We ran r2SCAN meta-GGA on La2Sc3P4As (Imm2) and found that its mean nearest-neighbour (NN) distance of scandium for a coordination number of 6 is 2.805 Å.
When BaMoBiO6 (P312) is calculated with PBEsol+U+SOC, the calculated bandgap is 0.00 eV.
We ran DD-RSH-CAM on Li2H4O2BrI (Pmm2) (uniaxially strained by +0.5% along [001]) and found that its calculated lowest direct bandgap is 6.459 eV.
We ran r2SCAN meta-GGA on MgCdZnO3 (P3m1) (at a pressure of 10 GPa) and found that its calculated lowest direct bandgap is 1.025 eV.
We ran GW (G₀W₀@r²SCAN) on Sr2Sb2O2S3 (C2/m) and found that its calculated lowest direct bandgap is 2.056 eV. When Sr2Sb2O2S3 (P21/c) is measured, the band gap is 2.44 eV (powder, diffuse reflectance).
When RbCl2 (C2/m) is calculated with DFT (PBEsol) (remark: without LO-TO splitting), the highest phonon wavenumber at q = 0 (without LO–TO splitting) is 364 1/cm.
We ran optPBE-vdW on V6RuCo (Pm-3) and found that its ΔE_f is -0.22 eV/atom.
When Nb4Mo3Pt (Pmmm) is calculated with r2SCAN meta-GGA, the crystal density is 10.63 g/cc, the mean NN distance is 2.749 Å, the a-axis lattice constant is 3.260 Å, the length of lattice vector b is 4.555 Å, the c-axis length is 8.992 Å and the average distance from the Pt site to its 8 nearest neighbors is 2.810 Å.
We ran DFT-LDA on ordered Sc0.4Ga0.6N (Imm2) (in the unit cell of Sc2Al3N5) and found that its calculated bandgap is 2.43 eV.
When SnSi2Ge2O9 (C2) is calculated with HSE06 hybrid DFT (remark: doubtful), the reciprocal of the direction-averaged inverse hole effective mass is 3.162 m_0.
When WC-type NbN (P-6m2) (+3.6% shear strain between [11-20] and [0001]) is calculated with DFT (PBEsol), the min. optical phonon freq. at Γ (imag. as negative) is 487.8 1/cm.
We ran DFT (PBEsol) on LaY5Mo2O12 (P1) and found that its magnetization M is 0.30 μB/atom.
We ran vdW-DF-C09 on RhCuAl4 (P3m1) and found that its density of electronic states g(E) within roughly 0.2 eV on either side of the Fermi level is 0.397 states/eV per atom.
We ran r2SCAN meta-GGA on MoPt2 (Immm) (-3% uniaxial strain along [010], other dimensions held) and found that its min. optical phonon freq. at Γ (imag. as negative) is 120.0 1/cm.
When Mg2BeS3 (Cc) (shear strain of +3% between the [010] and [001] directions) is calculated with r²SCAN+D3(BJ), the calculated bandgap is 3.78 eV.
When SrAlSnH (P3m1) is calculated with mTASK, the reciprocal of the direction-averaged inverse hole effective mass is 0.185 m_0.